NiAg3 in P4/mmm by EAM (force field) (remark: without LO-TO splitting) -> highest phonon wavenumber at q = 0 (without LO–TO splitting) 207 cm-1
Ba4ZnAu in P4/mmm by r²SCAN -> cell volume per atom 43 Å³/atom
MgB2C2 in Pnnm, under +3.6% shear between [010] and [001] by GGA-PBEsol -> calculated direct band gap 1.689 eV
BaSrSbCl in R3m by GGA-PBEsol -> hole eff. mass (directional harmonic avg.) 0.503 m_e, GH 11.42 GPa, polycrystalline Young's modulus (Hill) 29.47 GPa, single-crystal elastic constant C11 44.88 GPa, single-crystal elastic constant C12 21.40 GPa
zinc diphosphide in Pna21, lattice fixed to that of HgP2 by GGA-PBEsol -> calculated direct band gap 1.642 eV; vs observed: unstrained ZnP2 (P41212): smallest direct gap 2.46 eV (optical spectra)
LiCuSc2Te4 in I-42m by HSE12 (remark: without LO-TO splitting) -> highest phonon wavenumber at q = 0 (without LO–TO splitting) 291 cm-1
caesium nitrite in Cm by GGA-PBEsol -> lowest ω_opt(Γ) (< 0 if imaginary) 48.14 cm-1, average electronic part of the relative permittivity 2.251, polarization-averaged long-wavelength refractive index 1.500
Co2N in Pnnm by GGA-PBEsol -> calculated VBM–CBM gap 0.0 eV
TeO3 in R-3c by PBEsol+D3(BJ) -> calculated VBM–CBM gap 1.5 eV; vs observed: optical gap 3.1 eV (at an unstated temperature, by diffuse reflectance)
Nb3W2V in P4/mmm by SevenNet-0 (machine-learned potential) (remark: without LO-TO splitting) -> highest phonon wavenumber at q = 0 (without LO–TO splitting) 208 cm-1
CoAlO3 in R-3 by r²SCAN (remark: without LO-TO splitting) -> highest phonon wavenumber at q = 0 (without LO–TO splitting) 745 cm-1
zinc monoxide in P63mc by r²SCAN (remark: without LO-TO splitting) -> highest phonon wavenumber at q = 0 (without LO–TO splitting) 563 cm-1
Li2AgBiF6 in R3 by PBEsol+D3(BJ) (remark: doubtful) -> hole eff. mass (directional harmonic avg.) 5.853 m_e
WRh4 in I4/m, lattice fixed to that of CrRh4 by PET-OMat-S (machine-learned potential) (remark: without LO-TO splitting) -> highest phonon wavenumber at q = 0 (without LO–TO splitting) 237 cm-1
Ga7P6Sb in R3m by HISS -> calculated VBM–CBM gap 0.8 eV
HgZnPb2Bi4 in I-4 by DFT-LDA (remark: without LO-TO splitting) -> highest phonon wavenumber at q = 0 (without LO–TO splitting) 167 cm-1
Li2Tl2STe2Se in C2 by GGA-PBEsol -> effective mass of electrons 0.15 m_e
HfGaAl2 in Fmmm by HSE -> density of states within about 0.4 eV of the Fermi energy 0.241 states/eV per atom
Ba4Mg2BiAsSb2 in Pm by GGA-PBEsol -> formation energy from the elements -0.9 eV/atom
CdHgZn2Te3Se in Cm by GGA-PBEsol -> GH 17.90 GPa, polycrystalline Young's modulus (Hill) 47.70 GPa, largest normal-mode wavenumber at the simulation cell's Brillouin-zone center 195.8 cm-1, mixing enthalpy with respect to Cm CdHgZn2Te4 and Cm CdHgZn2Se4 8.511 meV/atom, Poisson's ratio from the Hill-averaged bulk and shear moduli 0.333, longitudinal acoustic velocity (polycrystalline average) 3.351 km/s
HfNb3Ru2Zn2 in I4mm by GGA-PBEsol (remark: doubtful: the cell and its end members may not have kept one structure) -> mixing enthalpy with respect to P4/mmm Hf2RuZn and P4/mmm Nb2RuZn 38.01 meV/atom
hafnium(IV) silicate in P-421m by GGA-PBEsol -> lowest ω_opt(Γ) (< 0 if imaginary) 78.34 cm-1
Ag2TlPBr6 in R-3 by AM05 -> cell volume per atom 31 Å³/atom
BaCuAs2 in Cmcm, lattice fixed to that of BaPdAs2 by MVS -> density of states within about 0.2 eV of the Fermi energy 0.281 states/eV per atom
Ti3NbC4 in R-3m by GFN1-xTB (tight binding) -> single-crystal elastic constant C44 159.0 GPa, Poisson's ratio from the Hill-averaged bulk and shear moduli 0.266, longitudinal acoustic velocity (polycrystalline average) 8.544 km/s, polycrystalline shear wave velocity 4.824 km/s, Debye temperature ΘD from the average sound velocity 757.7 K
LiYSe2 in P3m1 by PET-MAD-S 1.6 (machine-learned potential) -> lowest ω_opt(Γ) (< 0 if imaginary) 106.5 cm-1
Ge2PN3 in P21 by PET-OMAD-S (machine-learned potential) (remark: doubtful: it relaxed to a cell whose proportions differ from the given one's by over 8%) -> formation energy from the elements 0.2 eV/atom
Ta8Ge3C in P422 by r²SCAN+rVV10 -> formation energy from the elements -0.2 eV/atom
Ag2B in P63/mmc by rMS-RPBEl -> calculated VBM–CBM gap 0.0 eV
LaIr2B2N in Fmmm by PET-MAD-S 1.6 (machine-learned potential) -> cell volume per atom 13 Å³/atom
Na2Ag2Br3I in P4/mmm by SG4 -> polycrystalline shear wave velocity 1.481 km/s, Debye temperature ΘD from the average sound velocity 168.1 K
CdWS4 in I41/a by GGA-PBEsol (remark: doubtful: it relaxed to a cell whose proportions differ from the given one's by over 8%) -> formation energy from the elements -0.4 eV/atom